Simulation summary

Formula  Space group  Case  Functional  Remark  Result  experiment
BeAg₂GeTe₃S  P1  -  DFT (PBEsol)  -  formation energy -0.2 eV per atom  -
ordered In₀.₂Ga₀.₂Al₀.₆P  R3m  +3.6% (0001) biaxial strain  PET-MAD-S 1.6 (machine-learned potential)  -  volume 23 Å³ per atom  -
Pt2AuCu2Pd3  C2/m  -  DFT (PBEsol)  -  volume 14 Å³ per atom  -
ZrCoNi  Cmcm  -  HSE06 hybrid DFT  -  density of states within about 0.2 eV of the Fermi level 0.503 states/eV per atom; shear modulus (Hill average) 57.47 GPa; Young's modulus (Hill average) 156.0 GPa; Poisson's ratio (Hill average) 0.357; longitudinal speed of sound in a polycrystal 5.565 km/s; transverse speed of sound in a polycrystal 2.622 km/s  -
Ni2In-type SrF₂  P6₃/mmc  -  DFT-LDA  -  volume 13 Å³ per atom  SrF2 (Fm-3m): volume = 16.26 Å³/atom (diffraction)
InSbF₆  C2/m  -1.5% strain applied along the [100] axis  r2SCAN meta-GGA  doubtful  hole mass (harmonic mean over directions) 1.310 m_e  -
Ga₅BP₄Sb₂  P3m1  -  PET-OMAD-S (machine-learned potential)  -  shear modulus (Hill average) 32.73 GPa; Young's modulus (Hill average) 85.09 GPa; elastic constant C11 104.5 GPa; elastic constant C12 54.96 GPa; elastic constant C13 40.09 GPa; elastic constant C33 165.1 GPa  -
CuSeF  C2/m  -  rVV10  -  volume 17 Å³ per atom  -